Computed values

According to SevenNet-l3i5 (machine-learned potential), monoclinic AlGaO$_{3}$ has a mean atomic volume of 10 Å³/atom.
At the PBE+U level, VGd$_{2}$B$_{2}$ [Pnma, no. 62] shows a mean atomic volume of 19 Å³/atom.
At the rev-vdW-DF2 level, B2 ScPt [Pm-3m] shows a mean atomic volume of 18 Å³/atom. Experimentally, it has a volume of 17.45 Å³/atom (diffraction).
At the WC level, TiSnPb$_{2}$O$_{6}$ [R3m, no. 160] shows a mean atomic volume of 13 Å³/atom.
At the PET-OMAD-S (machine-learned potential) level, VInSr$_{2}$O$_{6}$ [P4/mmm, no. 123] shows a mean atomic volume of 13 Å³/atom.
According to GGA-PBEsol, CuKH$_{3}$ [Pm$\bar{3}$m, no. 221] has a mean atomic volume of 10 Å³/atom.
According to LDA, HfPtS4 [P2/m] (+1.5% biaxial strain in the (100) plane) has a mean atomic volume of 19 Å³/atom.
According to GGA-PBEsol, Co$_{4}$Rh [I4/mmm, no. 139] has a mean atomic volume of 11 Å³/atom.
According to GGA-PBE, NbHfN$_{2}$ [Ama2, no. 40] has a mean atomic volume of 11 Å³/atom.
According to LDA, AgSbF$_{2}$Br$_{2}$ [P4mm, no. 99] (-0.5% biaxial strain in the (001) plane) (remark: doubtful: it relaxed to a cell whose proportions differ from the given one's by over 8%) has a mean atomic volume of 18 Å³/atom.
According to PET-OMat-S (machine-learned potential), Ge2SeTe [P4/mmm] (at 1.5 GPa) has a mean atomic volume of 24 Å³/atom.
According to PBE+U, MnNa$_{4}$F$_{7}$ [I$\bar{4}$m2, no. 119] has a mean atomic volume of 15 Å³/atom.